First-principles data

| Formula | Symmetry | Case | Functional | Remark | Result | lab value |
|---|---|---|---|---|---|---|
| cubic CaTiO3 | - | - | rigid-ion Morse (force field) | - | isotropic shear modulus μ (Hill approximation) 105.1 GPa; modulus of elasticity (Hill average) 263.4 GPa; elastic stiffness constant C11 290.4 GPa; elastic stiffness constant C12 121.8 GPa; elastic stiffness constant C44 121.7 GPa; Poisson's ratio (Voigt–Reuss–Hill average) 0.253 | CaTiO3 (Pnma): shear modulus = 106 GPa (ultrasonic interferometry); CaTiO3 (perovskite, Pnma): Poisson's ratio = 0.25 |
| Ca2Zn3Si | R-3m | - | PET-OMAD-S (machine-learned potential) | - | isotropic shear modulus μ (Hill approximation) 33.74 GPa; modulus of elasticity (Hill average) 84.27 GPa; elastic stiffness constant C11 108.1 GPa; elastic stiffness constant C12 34.93 GPa; elastic stiffness constant C13 33.98 GPa; elastic stiffness constant C33 84.56 GPa | - |
| GeTi2O6 | C222 | - | rigid-ion Morse (force field) | - | isotropic shear modulus μ (Hill approximation) 18.57 GPa; modulus of elasticity (Hill average) 52.39 GPa; Poisson's ratio (Voigt–Reuss–Hill average) 0.411; longitudinal wave speed cL in a polycrystal 6.813 km/s; transverse sound velocity vt of the polycrystalline aggregate 2.652 km/s; θD from the mean sound velocity 338.6 K | - |
| CsCl-type TiZn | - | - | r²SCAN | - | isotropic shear modulus μ (Hill approximation) 55.07 GPa; modulus of elasticity (Hill average) 144.2 GPa; elastic stiffness constant C11 151.2 GPa; elastic stiffness constant C12 113.0 GPa; elastic stiffness constant C44 107.9 GPa; Poisson's ratio (Voigt–Reuss–Hill average) 0.309 | - |
| Pt3PdGe2Si2 | Pm | - | PET-OMat-S (machine-learned potential) | - | isotropic shear modulus μ (Hill approximation) 52.18 GPa; modulus of elasticity (Hill average) 140.4 GPa; Poisson's ratio (Voigt–Reuss–Hill average) 0.346; longitudinal wave speed cL in a polycrystal 4.370 km/s; transverse sound velocity vt of the polycrystalline aggregate 2.123 km/s; θD from the mean sound velocity 281.8 K | - |
| MnZn3 | Pm-3m | - | SevenNet-l3i5 (machine-learned potential) | not the ground state | isotropic shear modulus μ (Hill approximation) 24.91 GPa; modulus of elasticity (Hill average) 69.02 GPa; elastic stiffness constant C11 115.1 GPa; elastic stiffness constant C12 93.44 GPa; elastic stiffness constant C44 43.04 GPa; Poisson's ratio (Voigt–Reuss–Hill average) 0.386 | - |
| ordered Hf0.5Zr0.5N | P4/mmm | - | SevenNet-l3i5 (machine-learned potential) | - | isotropic shear modulus μ (Hill approximation) 120.9 GPa; modulus of elasticity (Hill average) 313.1 GPa; elastic stiffness constant C11 407.5 GPa; elastic stiffness constant C12 219.3 GPa; elastic stiffness constant C13 137.2 GPa; elastic stiffness constant C33 489.1 GPa | - |
| Cd2Hg2S3Se | P3m1 | - | Stillinger-Weber (force field) | - | isotropic shear modulus μ (Hill approximation) 29.71 GPa; modulus of elasticity (Hill average) 76.84 GPa; elastic stiffness constant C11 104.5 GPa; elastic stiffness constant C12 43.18 GPa; elastic stiffness constant C13 38.60 GPa; elastic stiffness constant C33 107.7 GPa | - |
| VSi5C6 | P3m1 | - | PET-OMat-S (machine-learned potential) | - | isotropic shear modulus μ (Hill approximation) 132.9 GPa; modulus of elasticity (Hill average) 328.0 GPa; elastic stiffness constant C11 432.1 GPa; elastic stiffness constant C12 108.2 GPa; elastic stiffness constant C13 75.76 GPa; elastic stiffness constant C33 463.8 GPa | - |
| galena (PbS) | Fm-3m | - | GGA-PBEsol | - | isotropic shear modulus μ (Hill approximation) 32.91 GPa; modulus of elasticity (Hill average) 83.44 GPa; elastic stiffness constant C11 148.8 GPa; elastic stiffness constant C12 15.39 GPa; elastic stiffness constant C44 19.63 GPa | shear modulus = 32.6 GPa (galena), Young's modulus = 70.2 GPa (300 K, from measured sound speeds, ultrasonic pulse-echo), C11 = 127 GPa (rock salt, 300 K), C12 = 28.9 GPa (galena, 298 K), C44 = 24.8 GPa (galena, single crystal, 298 K) |
| Li2MgGeO4 | C2/m | - | rigid-ion Morse (force field) | - | isotropic shear modulus μ (Hill approximation) 60.65 GPa; modulus of elasticity (Hill average) 158.3 GPa | - |
| Ta3SiC4 | P-43m | - | PET-OMAD-S (machine-learned potential) | - | isotropic shear modulus μ (Hill approximation) 69.99 GPa; modulus of elasticity (Hill average) 189.8 GPa; elastic stiffness constant C11 291.2 GPa; elastic stiffness constant C12 184.0 GPa; elastic stiffness constant C44 83.67 GPa | - |
| HfTa3CN3 | Amm2 | - | PET-OMat-S (machine-learned potential) | - | isotropic shear modulus μ (Hill approximation) 120.1 GPa; modulus of elasticity (Hill average) 317.4 GPa | - |
| Y2ScInN4 | R3m | - | PET-MAD-S 1.6 (machine-learned potential) | - | isotropic shear modulus μ (Hill approximation) 104.0 GPa; modulus of elasticity (Hill average) 258.2 GPa; elastic stiffness constant C11 322.4 GPa; elastic stiffness constant C12 95.15 GPa; elastic stiffness constant C13 80.88 GPa; elastic stiffness constant C33 339.6 GPa | - |
| SrPbSe2 | R-3m | using the CaPbSe2 cell parameters | MACE-MPA-0 (machine-learned potential) | - | isotropic shear modulus μ (Hill approximation) 27.55 GPa; modulus of elasticity (Hill average) 71.83 GPa; elastic stiffness constant C11 96.76 GPa; elastic stiffness constant C12 34.19 GPa; elastic stiffness constant C13 51.20 GPa; elastic stiffness constant C33 82.42 GPa | - |
| W2Co2CuAl3 | Pmmm | - | PET-OMat-S (machine-learned potential) | doubtful: it relaxed to a cell whose proportions differ from the given one's by over 8% | isotropic shear modulus μ (Hill approximation) 53.84 GPa; modulus of elasticity (Hill average) 146.6 GPa; Poisson's ratio (Voigt–Reuss–Hill average) 0.361; longitudinal wave speed cL in a polycrystal 5.055 km/s; transverse sound velocity vt of the polycrystalline aggregate 2.357 km/s; θD from the mean sound velocity 331.9 K | - |
| ordered In0.75Al0.25N | P3m1 | - | MACE-MPA-0 (machine-learned potential) | - | isotropic shear modulus μ (Hill approximation) 58.77 GPa; modulus of elasticity (Hill average) 153.3 GPa; elastic stiffness constant C11 202.1 GPa; elastic stiffness constant C12 91.45 GPa; elastic stiffness constant C13 84.29 GPa; elastic stiffness constant C33 255.2 GPa | - |
| InAlSe3 | R-3 | - | PET-OMAD-S (machine-learned potential) | - | isotropic shear modulus μ (Hill approximation) 25.57 GPa; modulus of elasticity (Hill average) 68.48 GPa; elastic stiffness constant C11 118.1 GPa; elastic stiffness constant C12 56.05 GPa; elastic stiffness constant C13 45.06 GPa; elastic stiffness constant C33 110.8 GPa | - |
| SrS | Fm-3m | using the SrSe cell parameters | GGA-PBEsol | - | isotropic shear modulus μ (Hill approximation) 26.90 GPa; modulus of elasticity (Hill average) 63.07 GPa; elastic stiffness constant C11 69.58 GPa; elastic stiffness constant C12 13.36 GPa; elastic stiffness constant C44 26.12 GPa | - |
| GaBP2 | P3m1 | - | PET-OMAD-S (machine-learned potential) | - | isotropic shear modulus μ (Hill approximation) 65.72 GPa; modulus of elasticity (Hill average) 164.2 GPa; elastic stiffness constant C11 190.6 GPa; elastic stiffness constant C12 62.76 GPa; elastic stiffness constant C13 51.56 GPa; elastic stiffness constant C33 281.1 GPa | - |
| YNbO4 | Cmmm | - | PET-OMat-S (machine-learned potential) | - | isotropic shear modulus μ (Hill approximation) 70.14 GPa; modulus of elasticity (Hill average) 184.3 GPa; Poisson's ratio (Voigt–Reuss–Hill average) 0.314; longitudinal wave speed cL in a polycrystal 7.210 km/s; transverse sound velocity vt of the polycrystalline aggregate 3.753 km/s; θD from the mean sound velocity 523.0 K | - |
| CdHgZnSe3 | P3m1 | - | Stillinger-Weber (force field) | - | isotropic shear modulus μ (Hill approximation) 24.68 GPa; modulus of elasticity (Hill average) 64.72 GPa; elastic stiffness constant C11 99.94 GPa; elastic stiffness constant C12 42.69 GPa; elastic stiffness constant C13 35.42 GPa; elastic stiffness constant C33 88.41 GPa | - |
| TlAlSb2 | P-4m2 | - | GGA-PBEsol | doubtful | isotropic shear modulus μ (Hill approximation) 17.39 GPa; modulus of elasticity (Hill average) 46.10 GPa; elastic stiffness constant C11 60.96 GPa; elastic stiffness constant C12 38.02 GPa; elastic stiffness constant C13 34.22 GPa; elastic stiffness constant C33 61.39 GPa | - |
| Cd6SSe5 | R3 | - | r²SCAN | - | isotropic shear modulus μ (Hill approximation) 15.18 GPa; modulus of elasticity (Hill average) 41.55 GPa; elastic stiffness constant C11 74.00 GPa; elastic stiffness constant C12 45.10 GPa; elastic stiffness constant C13 38.17 GPa | - |